Calculated properties

## silver tetrachloroaluminate (AgAlCl4) [P-42c]
PBEsol results
density: 2.655 g/cm³
mean distance to the nearest neighbour: 2.219 Å
lattice constant a: 5.798 Å
lattice constant c: 10.29 Å
mean distance from the Ag site to its 4 nearest neighbours: 2.541 Å

## Zn2HgSeTe2 [P3m1]
SevenNet-0 (machine-learned potential) results
volume: 29.8 Å³ per atom

## Sc4GaN5 [Immm], keeping the Sc4InN5 lattice
r2SCAN+rVV10 results
hole mass (harmonic mean over directions): 0.414 m_e

## zinc indium selenide (ZnIn2Se4) [Aem2], biaxially strained by -2.4% in the (001) plane
PBEsol results
mean electron mass: 0.09 electron masses

## HfSi5C6 [P3m1]
PBE+rVV10L results
remark: doubtful: it includes the strain energy of another functional's geometry
energy of formation: -0.16 eV per atom

## K3NaCr2O8 [P-3m1], at 6 GPa
PET-OMAD-S (machine-learned potential) results
volume: 13.7 Å³ per atom
experiment: K3NaCr2O8 (P-3m1) at ambient pressure: volume 15.96 Å³/atom (diffraction)

## TaRuN2 [P-6]
PET-OMat-S (machine-learned potential) results
remark: without LO-TO splitting
top optical phonon: 711 cm⁻¹

## Na6Cl5Br [Cmmm]
r2SCAN results
hole mass (harmonic mean over directions): 1.397 m_e

## K2MoCl6 [Fm-3m]
MACE-MPA-0 (machine-learned potential) results
volume: 29.2 Å³ per atom
experiment: volume 26.55 Å³/atom (diffraction)

## Ge2Ga2Te5 [Cm]
PBEsol results
theoretical band gap: 0.00 eV

## Mn2ZnTe3 [P-3m1]
LDA results
energy of formation: 0.11 eV per atom

## PtNiSn2 [P-3m1]
PBE results
bulk modulus: 117 GPa

## Co3NiSi4 [R3]
WC results
density of states within about 0.2 eV of the Fermi level: 0.391 states/eV per atom

## Ga4TeSe2S [P3m1]
GW (G₀W₀@PBE) results
theoretical smallest direct gap: 1.109 eV

## Ti3Ni4 [R-3]
PBE results
lattice constant a: 11.26 Å
lattice constant c: 5.049 Å
density: 6.801 g/cm³
mean distance to the nearest neighbour: 2.451 Å
experiment: a = 11.177, c = 5.058 Å (293 K, diffraction)

## TaVO5 [Pmm2], +4.5% shear strain between [010] and [001]
LDA results
mean electron mass: 2.05 electron masses

## ZrSnS4, sheet
PBEsol results
electron affinity: 6.30 eV

## CoPb3Sb [P42/mnm]
PBE results
largest spin moment on one atom: 0.000 μB

## HfTi2VO8 [Pmmm]
PBEsol results
remark: doubtful: it includes the strain energy of another functional's geometry
energy of formation: -3.02 eV per atom

## HfAl [P-6m2], under uniaxial strain of +1% in the [1-100] direction
vdW-DF-cx results
volume: 19.3 Å³ per atom

## Li16Sb2N8O [R-3]
SevenNet-l3i5 (machine-learned potential) results
remark: without LO-TO splitting
top optical phonon: 700 cm⁻¹

## InGaNAs [P3m1], +1.2% uniaxial strain along [0001]
PBEsol results
volume: 19.0 Å³ per atom

## sodium hexachloroniobate (NaNbCl6), two-dimensional structure, -1.5% in-plane biaxial strain
PBE results
theoretical smallest direct gap: 2.320 eV

## Ti3WIrCu5 [Amm2], under 4 GPa
LDA results
volume: 12.8 Å³ per atom